Calculated properties

Compound, Space group, Method, Atomic volume [Å^3/atom], expt.
Hg5CdS2Se4, #1, DFT-r2SCAN, 28.3, -
Ir2RhTe6, #12, PET-OMat-S (machine-learned potential), 24.7, -
Mo4NbTa2Ti, #166, MACE-MPA-0 (machine-learned potential), 16.8, -
Cu2SiS3, #44, DFT (LDA), 16.7, -
IrMgP, #62, PET-OMat-S (machine-learned potential), 15.1, -
ZnPSeS2, #12, r²SCAN+D3(BJ), 20.9, -
BiYLa2Te2, #5, DFT-HSE06, 33.0, -
mixed-valence perovskite AuCsI3, -, DFT-r2SCAN, 42.8, "volume = 41.49 Å³/atom (297 K, diffraction)"
Al4GaP3As2, Cm, DFT-PBEsol, 21.3, -
CdIn3Mg4, #123, DFT-PBEsol, 22.0, -
zeta′-GaAg2, -, DFT-r2SCAN, 16.8, -
Co5IrCu2Al6, Pm, MACE-MPA-0 (machine-learned potential), 13.1, -